Simulation summary

CaTa₂O₆ (P4₂/mnm) by MACE-MPA-0 (machine-learned potential) (remark: without LO-TO splitting) → highest optical phonon frequency at Γ 865 cm^-1
Al₂SeS, 2D form, using the Ga₂SeS cell parameters by PET-OMAD-S (machine-learned potential) (remark: without LO-TO splitting) → highest optical phonon frequency at Γ 465 cm^-1
CoCuIn₂ (P4/mmm) by PBEsol (remark: not the ground state; without LO-TO splitting) → highest optical phonon frequency at Γ 183 cm^-1
MgZnO₂ (R-3m), uniaxial strain ∥ [0001]: -0.75% by PBEsol (remark: without LO-TO splitting) → highest optical phonon frequency at Γ 537 cm^-1
wurtzite InP (P63mc), +4.5% uniaxial strain along [0001], other dimensions held by Vashishta (force field) (remark: without LO-TO splitting) → highest optical phonon frequency at Γ 312 cm^-1 [expt.: unstrained InP (zinc blende, F-43m): highest zone-centre phonon 305 cm⁻¹ (single crystal, 300 K, Raman scattering)]
GaBP₂ (P-4m2) by PET-OMat-S (machine-learned potential) (remark: without LO-TO splitting) → highest optical phonon frequency at Γ 661 cm^-1
AgGa (Pm-3m) by r2SCAN (remark: without LO-TO splitting) → highest optical phonon frequency at Γ 114 cm^-1
HfTiO₄ (I-4m2) by PBE+U (remark: without LO-TO splitting) → highest optical phonon frequency at Γ 655 cm^-1
hexagonal VB₂, biaxially strained by -2% in the (0001) plane by r2SCAN (remark: without LO-TO splitting) → highest optical phonon frequency at Γ 1012 cm^-1
In4P3As (Cm) by PBEsol (remark: without LO-TO splitting) → highest optical phonon frequency at Γ 325 cm^-1
InGaSe₂, 2D form, ε_biax = +4% in plane by MACE-MPA-0 (machine-learned potential) (remark: without LO-TO splitting) → highest optical phonon frequency at Γ 231 cm^-1
3R-WS2 (R3m) by PBE+D3(BJ) (remark: without LO-TO splitting) → highest optical phonon frequency at Γ 431 cm^-1 [expt.: WS2 (P63/mmc): highest zone-centre phonon 438 cm⁻¹ (at 300 K, by infrared reflectance, on a pressed pellet)]